Computed values

## LiLuOF2 in Cmcm
HSE06 hybrid DFT results
calculated least direct gap: 6.59 eV
density: 6.82 g/cm³

## tungsten rhenium boride WReB4 in Pmma
r2SCAN meta-GGA results
shear modulus: 276.1 GPa
Young's modulus: 651 GPa

## copper gallium bromide CuGaBr4 in P-42c
r2SCAN meta-GGA results
volume: 29.6 Å³ per atom

## sodium strontium aluminum phosphide NaSrAlP2 in P2_1/c
DFT (PBE) results
density: 2.83 g/cm³
energy above competing phases: 11 meV/atom
cohesive energy: 3.43 eV/atom

## calcium magnesium cadmium phosphide CaMg4CdP4 in P-3m1
r2SCAN meta-GGA results
volume: 20.9 Å³ per atom

## UPS in Pmma
r2SCAN meta-GGA results
energy given off in reacting with ice: 0.86 eV per molecule

## rock-salt tin monoselenide in Fm-3m
r²SCAN+rVV10 results
density: 6.13 g/cm³
cohesive energy: 3.52 eV/atom
states at Fermi level: 0.013 per eV per atom
measured: SnSe (Pnma): cohesive energy 619 kJ/mol, or 3.21 eV per atom (heats of formation); SnSe (orthorhombic, Pnma): density 6.179 g/cm³ (300 K)

## NaErCl4 in P2/c
r2SCAN meta-GGA results
formation energy: -2.46 eV per atom

## full-Heusler Ru2TiSi
r2SCAN meta-GGA results
volume: 13.2 Å³ per atom

## MgSn2F6 in P21/c
the RPA on the volume (on PBEsol's orbitals) results
volume by the RPA: 17.20 Å³ per atom

## Tl2SnTeO6 in P-31c
HSE06 hybrid DFT results
calculated band gap: 3.50 eV

## NiPb intermetallic in P6_3/mmc
r2SCAN meta-GGA results
formation energy: 0.07 eV per atom

## cesium bismuth chloride CsBiCl6 in R-3
HSE06 hybrid DFT results
calculated band gap: 2.01 eV

## BaLaTl2 intermetallic in Fm-3m
r²SCAN+rVV10 results
density: 8.36 g/cm³
cohesive energy: 3.26 eV/atom
states at Fermi level: 0.88 per eV per atom

## LiSc2Pd intermetallic in Fm-3m
DFT (PBE) results
volume: 18.6 Å³ per atom

## EuOs2 intermetallic in Fd-3m
r2SCAN meta-GGA results
formation energy: 0.05 eV per atom

## sodium chromium technetium oxide NaCrTcO4 in Pm
r²SCAN+U results
formation energy: -2.04 eV per atom

## Li5V3O8 in P212121
r²SCAN+U results
largest atomic moment: 1.40 μB
magnetisation: 0.00 T
lead of parallel spins over the best other order: -9 meV per magnetic atom

## CsTcO(OH)F2 in Pnma
r2SCAN meta-GGA results
volume: 14.2 Å³ per atom

## Cs2TlScF6 in Fm-3m
r²SCAN+rVV10 results
formation energy: -3.38 eV per atom

## CoCrVO7 in P-1
r²SCAN+U results
volume: 13.6 Å³ per atom

## rubidium silver fluoride RbAgF3 in I4/mcm
r2SCAN meta-GGA results
formation energy: -2.07 eV per atom

## titanium dioxide (TiO2) in P6_222
HSE06 hybrid DFT results
volume: 19.5 Å³ per atom
measured: TiO2 (P42/mnm): volume 10.41 Å³/atom (diffraction)

## UO2Br2 in Pnma
r2SCAN meta-GGA results
formation energy: -2.38 eV per atom
measured: UO2Br2 (phase not stated): formation enthalpy -1137.4 kJ/mol (298.15 K, solution calorimetry)

## thallium indium bromide TlInBr2 in Pmmn
r²SCAN+rVV10 results
volume: 32.2 Å³ per atom

## Sc2ZnAl3 intermetallic in P6_3/mmc
r2SCAN meta-GGA results
bulk modulus: 93 GPa

## barium gadolinium oxide Ba3Gd4O9 in R3
DFT (PBE) results
largest atomic moment: 6.77 μB
magnetisation: 0.00 T
lead of parallel spins over the best other order: -4 meV per magnetic atom

## MnWO4 in F-43m, transition: Néel
r²SCAN+U fit to orders results
Curie-Weiss temperature by the fit to orders: -39 K
magnon bandwidth by the fit to orders: 3 meV
magnon speed by the fit to orders: 1.8 km/s
measured: MnWO4 (P2/c): Curie-Weiss temperature -72 K (magnetic susceptibility)

## lithium rhodium arsenide LiRhAs in P4/nmm
r2SCAN meta-GGA results
volume: 16.0 Å³ per atom

## magnesium pyrosulfate (MgS2O7) in C2
HSE06 hybrid DFT results
calculated band gap: 7.90 eV

## Mn2GeO4 in Pnma
r²SCAN+U results
largest atomic moment: 4.27 μB
magnetisation: 0.00 T
lead of parallel spins over the best other order: -21.3 meV per magnetic atom

## europium magnesium silicide EuMgSi in Pnma
r2SCAN meta-GGA results
volume: 23.8 Å³ per atom